Simulation summary

- 3C-SiC (F-43m): HSE06@PBE computed bandgap 2.27 eV; vs experiment: band gap 2.3 eV (β, sphalerite, 298 K)
- ordered Hg0.5Zn0.5S (P3m1): GLLB-SC computed bandgap 1.35 eV
- HfZrCAs (P4/mmm): r2SCAN computed bandgap 0.00 eV
- galena (PbS) (Fm-3m), under biaxial strain of +3% in the (001) plane: GW (G0W0 from PBE) computed bandgap 0.95 eV; vs experiment: unstrained PbS (Fm-3m): band gap 0.41 eV (direct)
- Nowotny–Juza LiZnP, at 12 gigapascals: GW (G0W0 from PBE) computed bandgap 1.68 eV; vs experiment: LiZnP (F-43m) at ambient pressure: band gap 2.04 eV (direct)
- AlBP2 (P-4m2): mBJ computed bandgap 1.41 eV
- ScInN2 (P4/mmm), +2.4% shear strain between [001] and [110]: PBE0 computed bandgap 2.38 eV
- ordered In0.5Ga0.5N (R-3m), under biaxial strain of -3% in the (0001) plane, other dimensions fixed: PBE+D3(BJ) computed bandgap 0.80 eV; vs experiment: In0.5Ga0.5N (alloy, wurtzite, P63mc): band gap 1.75 eV (film, 295 K, optical absorption)
- ordered Sc0.25Al0.75N (Pm-3m): PBEsol computed bandgap 1.97 eV
- ordered In0.5Al0.5N (P3m1), under biaxial strain of -3.6% in the (10-10) plane: HSE06@PBE computed bandgap 2.17 eV; vs experiment: In0.5Al0.5N (alloy, wurtzite, P63mc): optical gap 2.56 eV (film, sputtered on sapphire, degenerate n-type 10^20-10^21 cm-3, Burstein-Moss shifted)
- MoW2 (I4/mmm), with the lattice vectors of NbW2: LDA+SOC computed bandgap 0.00 eV
- CaBr2 (Pnnm), with the lattice vectors of CaCl2: PBEsol computed bandgap 4.18 eV
- BN (F-43m), -3% uniaxial strain along [110]: PBEsol computed bandgap 3.99 eV; vs experiment: unstrained BN (zincblende, F-43m): band gap 6.4 eV (300 K)
- Al2BSb3 (P3m1): SCAN computed bandgap 0.00 eV
- hcp Zn (P6_3/mmc), at 12 gigapascals: PBE computed bandgap 0.00 eV; vs experiment: Zn (P63/mmc) at ambient pressure: band gap 0 eV (a metal, no gap)
- Ba2N (R-3m), +2% biaxial strain in the (0001) plane: PBEsol computed bandgap 0.00 eV; vs experiment: unstrained Ba2N (R-3m): band gap 0 eV (metallic, no gap)
- YAuSn (P63mc): LDA computed bandgap 0.00 eV
- ZrPtGe (F-43m), -3% [110] uniaxial strain, lateral dimensions fixed: mBJ computed bandgap 1.24 eV
- rock-salt LaS, under biaxial strain of +3% in the (001) plane: PBE computed bandgap 0.00 eV; vs experiment: unstrained LaS (Fm-3m): band gap 0 eV (a metal, no gap)
- CaIrSi3 (I4mm): PW91 computed bandgap 0.00 eV; vs experiment: band gap 0 eV (a metal, no gap)
- defect chalcopyrite ZnGa2S4, with the lattice vectors of CdGa2S4: PBEsol+D3(BJ) computed bandgap 1.96 eV
- beta-H2CdO2, under biaxial strain of -2.4% in the (0001) plane, other dimensions fixed: r2SCAN0 computed bandgap 4.46 eV; vs experiment: H2CdO2 (P-3m1): band gap 4.45 eV (nanostructure, 40 nm, optical absorption)
- hexagonal La2O3, at 2.5 gigapascals: PBEsol+D3(BJ) computed bandgap 3.77 eV; vs experiment: La2O3 (P-3m1) at ambient pressure: band gap 6.0 eV (approximate)
- rock-salt NaBr (Fm-3m), +3% biaxial strain in the (111) plane: WC computed bandgap 3.81 eV; vs experiment: unstrained NaBr (rock-salt, Fm-3m): band gap 7.5 eV (approximate)
- ordered Sn0.25Si0.75O2 (Immm): LDA computed bandgap 3.89 eV
- D022 NbAl3, uniaxial strain ε = +1% along [110]: WC computed bandgap 0.00 eV; vs experiment: unstrained NbAl3 (tI8 (Al3Ti type), I4/mmm): band gap 0 eV (a metal, no gap)
- WCu2Pt (P4/mmm): PW91 computed bandgap 0.00 eV
- TlYSe2 (R-3m): HSE06@PBE computed bandgap 1.67 eV
- In3P2Sb (I-4m2): HSE06 computed bandgap 0.69 eV
- wurtzite MgSe, under biaxial strain of -2% in the (0001) plane: PBE computed bandgap 2.75 eV; vs experiment: unstrained MgSe (zincblende, F-43m): band gap 4.0 eV
- zincite (ZnO), under biaxial strain of +1.2% in the (0001) plane: GW (G0W0 from PBE) computed bandgap 1.96 eV; vs experiment: unstrained ZnO (P63mc): band gap 3.2 eV (300 K)
- ordered Ga0.25Al0.75N (P-4m2): PBE+D4 computed bandgap 3.26 eV; vs experiment: Ga0.25Al0.75N (alloy, wurtzite, P63mc): band gap 5.25 eV (film, 300 K, deep-UV photoluminescence)